Calculated properties

BLYP run on UWB₄ [Cmmm], (001) in-plane biaxial strain of +3% finished: density of states within about 0.4 eV of the Fermi level = 0.907 states/eV per atom, spin polarisation near the Fermi level = 17.12 %
SevenNet-0 (machine-learned potential) run on Mg₂Ge₂P₃As [Pm], uniaxial [001] strain of -1% finished: energy relative to the unstrained cell = 0.305 meV/atom, uniaxial stress, positive in tension = -0.419 GPa
HSE06 hybrid DFT run on Hf₂Ti₄PtSb [Pm] finished: energy of formation = -0.5 eV per atom
MACE-MPA-0 (machine-learned potential) run on Ag₄Cd₂SiGeSe₄Te₄ [C2] finished: bulk modulus = 35 GPa
r2SCAN meta-GGA run on Ag₁₂CuAu [Cmmm], uniaxial [100] strain of -0.5% finished: density of states within about 0.4 eV of the Fermi level = 0.253 states/eV per atom
BEEF-vdW run on ZnSb₂Te [R3m] finished: volume = 34 Å³ per atom
HSE06 hybrid DFT run on antifluorite Mg₂Ge [Fm3̄m], uniaxial [001] strain of +1% finished: calculated band gap = 0.5 eV [observed: unstrained Mg2Ge (antifluorite, Fm-3m): band gap = 0.54 eV (298 K)]
HSE06+D3 run on WSBr4 [P-1], at 0.5 GPa finished: volume = 30 Å³ per atom [observed: WSBr4 (P21/c) at ambient pressure: volume = 29.21 Å³/atom (diffraction)]
DFT (PBEsol) run on Ta₂MoO₈ [Cmm2], at 5 GPa finished: volume = 13 Å³ per atom
DFT (PBEsol) run on InB₄PSb₄ [I4̄] finished: energy of formation = 0.3 eV per atom
GAM run on ordered Mg₀.₂Zn₀.₈Se [I4/mmm] finished: calculated band gap = 0.0 eV
MACE-MPA-0 (machine-learned potential) run on Cd₂Zn₅Te₇ [R3m] finished: energy of formation = -0.5 eV per atom